Benchmark for C14 YOs2 (P63/mmc)

Band gap. Experiment gives 0 eV (C14, a metal, no gap). Calculations give 0.00 eV with r2SCAN+rVV10, 0.00 eV with TPSS, 0.00 eV with LDA, 0.00 eV with PBE, 0.00 eV with optB88-vdW, 0.00 eV with r²SCAN, 0.00 eV with LAK, 0.00 eV with AM05, 0.00 eV with vdW-DF and 0.00 eV with PBEsol.

Formation energy. Measurements give -74.4 kJ/mol, or -0.257 eV/atom (formation enthalpy, powder, direct synthesis calorimetry at 1473 K). Calculations give -0.319 eV/atom with PET-OMat (a learned potential that was trained on PBE), at its own relaxed structure and not DFT's, -0.28 eV/atom with PBEsol, -0.332 eV/atom with r²SCAN, -0.437 eV/atom with BLYP, -0.336 eV/atom with r2SCAN+rVV10, corrected for spin-orbit coupling, -0.303 eV/atom with BEEF-vdW, -0.271 eV/atom with HSEsol, -0.238 eV/atom with MS2, -0.315 eV/atom with rVV10, -0.303 eV/atom with MACE-MPA-0 (machine-learned potential), -0.275 eV/atom with HSE06, -0.318 eV/atom with vdW-DF3-opt2, -0.298 eV/atom with PBE and -0.295 eV/atom with LDA.

Lattice constant c. Measurements give 8.79 Å (hexagonal Laves C14, MgZn2-type, 300 K, powder XRD) and 8.786 Å (MgZn2 type (C14)). Calculations give 8.832 Å with SCAN, 8.874 Å with PBE, 8.971 Å with HSE06, 8.904 Å with r2SCANh, 8.903 Å with BEEF-vdW, 8.94 Å with rVV10, 8.894 Å with r2SCAN+D4, 8.986 Å with PBE0, 8.924 Å with RPBE, 9.049 Å with BLYP, 8.784 Å with PBEsol, 8.814 Å with revTPSS, 8.93 Å with r²SCAN and 8.748 Å with LDA.

Debye temperature. Measurements give 291 K (hexagonal Laves C14, MgZn2-type, calorimetric, low-temperature heat capacity). Calculations give 240 K with r²SCAN.

Lattice constant a. In the lab it is 5.307 Å (MgZn2 type (C14)). Calculations give 5.279 Å with PBE+D3, 5.316 Å with PBE, 5.267 Å with r²SCAN, 5.292 Å with rev-vdW-DF2, 5.298 Å with B3LYP, 5.228 Å with r2SCAN0, 5.254 Å with r2SCAN+D3, 5.227 Å with HSE06, 5.225 Å with PBE0, 5.291 Å with optB86b-vdW, 5.343 Å with RPBE, 5.221 Å with LDA, 5.268 Å with revPBE+D3 and 5.251 Å with PBEsol.